Calculations on ZrSnS4 in P2/m with HSE06+D3 yield a magnetization M of 0.0 μB per atom.

Calculations on Si: the Si(001) surface with 3 Ge and 2 H added, and 1 Si removed, structure 663b38 with r2SCAN yield a ΔE vs. initial structure of 0.32 eV.

Calculations on CuBr–30% CuI solid solution with 10^16 cm⁻³ Li doping, grown at 350 °C (anion share 0.7) with VASP (PBEsol with hybrid band edges) (remark: a lower limit) yield a decimal logarithm of the solubility in atoms per cubic centimetre of 21.50.

With r²SCAN+rVV10, we obtain for SnF4 in I4/mmm a ρ of 5.11 g/cm^3, an energy above the convex hull of competing phases of -539 meV/atom and a crystal binding energy relative to isolated atoms of 4.08 eV atom⁻¹. Experiment gives SnF4 (I4/mmm) a density of 4.78 g/cm³ (tetragonal, 298 K) and a cohesive energy of 3.69 eV per atom (heats of formation).

Calculations on a neutral missing oxygen atom in Ba2FeTiO6 in P4/mmm (O-rich limit) with r²SCAN+U yield a formation energy E_f of 0.1 eV.

Calculations on the (100) surface of CdBeO2 in Pna21 with band alignment in G0W0 (on r²SCAN's bands) yield a G0W0 ionization potential of 7.21 eV and a depth of the G0W0 conduction band minimum below the vacuum level at the most stable surface of 3.83 eV.

With PBEsol, we obtain for TiC/HfO2 (2.1 nm)/SiO2 (0.5 nm) gate stack with 3 vacancies in the oxygen plane and 4 in the contact plane an ideal work of separation of 9.09 J m-2.

With our DFT code (PBE), we obtain for the TiN–HfO2–SiO2 heterostructure with 1.8 nm of HfO2, 0.5 nm of SiO2 and an oxygen plane hosting 3 N a gate-source threshold voltage of -0.00207 V, a sheet carrier concentration in the channel of 13.5 10¹²/cm², a Φm,eff of 4.19 eV and an ideal work of separation of 6.93 J m-2.

Calculations on K3MgH5 in P4/mmm with r2SCAN yield a ρ of 1.58 g/cm^3, an energy above the convex hull of competing phases of 0 meV/atom and a crystal binding energy relative to isolated atoms of 2.11 eV atom⁻¹.

With r²SCAN+rVV10, we obtain for Na2BeH4 in P21/m a computed energy band gap of 5.0 eV.

Calculations on LuIr4B4 in P4_2/n with r2SCAN yield a ρ of 15.45 g/cm^3, an energy above the convex hull of competing phases of 40 meV/atom, a crystal binding energy relative to isolated atoms of 6.94 eV atom⁻¹ and a density of states at the Fermi level of 0.30 per eV per atom.

With r2SCAN, we obtain for rock salt barium monoxide a formation energy of -2.8 eV atom⁻¹. Experimentally, BaO (Fm-3m) has a formation enthalpy of -548 kJ/mol (quoted experimental value).